{"compound": "ordered Mo0.75W0.25Se2", "space_group": "R3m", "method": "HSE06+D3", "calculated band gap [eV]": 1.49}
{"compound": "Be3Hg5S7Se", "space_group": "P3m1", "method": "PET-OMat-S (machine-learned potential)", "remark": "without LO-TO splitting", "highest zone-center phonon frequency [cm⁻¹]": 624}
{"compound": "Ge2Pb9C5", "space_group": "R3m", "method": "PET-OMAD-S (machine-learned potential)", "volume [Å³ per atom]": 21.5}
{"compound": "ordered Al0.8Ga0.2P0.6As0.4", "space_group": "Cm", "method": "DFT (PBEsol)", "mean distance from the Al site to its 4 nearest neighbours [Å]": 2.398}
{"compound": "MnIr3", "space_group": "Pm-3m", "method": "OFR2", "net magnetic moment [μB per atom]": 0.54}
{"compound": "Ga2Si2O7", "space_group": "C2/m", "system": "ε_[001] = -2.4%, uniaxial", "method": "DFT-LDA", "calculated smallest direct gap [eV]": 3.686}
{"compound": "Cr3Ge", "space_group": "Fm-3m", "system": "(111) plane strained biaxially by -1%", "method": "HSE06 hybrid DFT", "density of states within about 0.2 eV of the Fermi level [states/eV per atom]": 0.380, "spin polarisation near the Fermi level [%]": -99.53, "largest spin moment on one atom [μB]": 3.097}
{"compound": "Y4Al5Zn", "space_group": "Amm2", "system": "ε_[100] = -0.5%, uniaxial", "method": "DFT (PBEsol)", "volume [Å³ per atom]": 21.5}
{"compound": "BeO (beryllium oxide)", "space_group": "P42/mnm", "observed": "volume = 6.97 Å³/atom (diffraction)", "method": "MACE-MPA-0 (machine-learned potential)", "volume [Å³ per atom]": 7.2}
{"compound": "Ni3AuIn5Sn3", "space_group": "Cm", "method": "r2SCAN meta-GGA", "formation energy [eV per atom]": -0.20}
{"compound": "BaPtS3", "space_group": "P63/mmc", "method": "PET-OMat-S (machine-learned potential)", "remark": "without LO-TO splitting", "highest zone-center phonon frequency [cm⁻¹]": 351}
{"compound": "Sr3WSe6", "space_group": "C2/m", "method": "HSE06 hybrid DFT", "calculated band gap [eV]": 0.47}
{"compound": "Ru11Si5", "space_group": "Pm-3m", "system": "in the unit cell of Fe11Si5", "method": "DFT-LDA", "density of states within about 0.4 eV of the Fermi level [states/eV per atom]": 0.732}
{"compound": "GaAlBAs3", "space_group": "Cm", "method": "r2SCAN meta-GGA", "bulk modulus [GPa]": 89}
{"compound": "Sr2Pd3Sb4", "space_group": "P-4m2", "method": "PBEsol+DMFT", "calculated band gap [eV]": 0.00}
{"compound": "Ti4PtNiAl6", "space_group": "Imm2", "system": "(001) plane strained biaxially by -0.5%", "method": "r2SCAN meta-GGA", "calculated band gap [eV]": 0.00}
{"compound": "C7H5Br2NO2", "space_group": "P-1", "system": "ε_[001] = -1.5%, uniaxial", "method": "rVV10", "calculated smallest direct gap [eV]": 2.656}
{"compound": "Sr2Sc2O5", "space_group": "P4/mmm", "method": "HISS", "remark": "doubtful", "hole mass (harmonic mean over directions) [m_e]": 1.105}
{"compound": "Co4Ni3Ga", "space_group": "I4/mmm", "system": "(001) in-plane biaxial strain of +1%, no out-of-plane cell relaxation", "method": "DFT (PBEsol)", "density of states within about 0.2 eV of the Fermi level [states/eV per atom]": 1.217, "spin polarisation near the Fermi level [%]": -65.74, "largest spin moment on one atom [μB]": 1.481, "mean in-plane stress, positive in tension [GPa]": 4.613}
{"compound": "Ca2MgGeN", "space_group": "P4/mmm", "method": "DFT (PBEsol)", "elastic constant C44 [GPa]": 60.04, "Poisson's ratio (Hill average)": 0.209, "longitudinal speed of sound in a polycrystal [km/s]": 6.267, "transverse speed of sound in a polycrystal [km/s]": 3.801, "elastic Debye temperature [K]": 465.8}
{"compound": "Ag9Al5In", "space_group": "R3", "method": "PET-OMAD-S (machine-learned potential)", "lowest optical phonon at the zone centre (negative if imaginary) [cm⁻¹]": -38.03}
{"compound": "Sr2AlBiO6", "space_group": "I4/m", "method": "SevenNet-0 (machine-learned potential)", "lowest optical phonon at the zone centre (negative if imaginary) [cm⁻¹]": -50.42}
{"compound": "MoRh3Al2", "space_group": "P4/mmm", "system": "ε_[001] = -0.75%, uniaxial", "method": "HSE06 hybrid DFT", "calculated band gap [eV]": 0.00}
{"compound": "ZrPd6Ga", "space_group": "Cmmm", "system": "Cmmm-type ordering", "method": "HSE06 hybrid DFT", "remark": "doubtful: it includes the strain energy of another functional's geometry", "formation energy [eV per atom]": -0.83}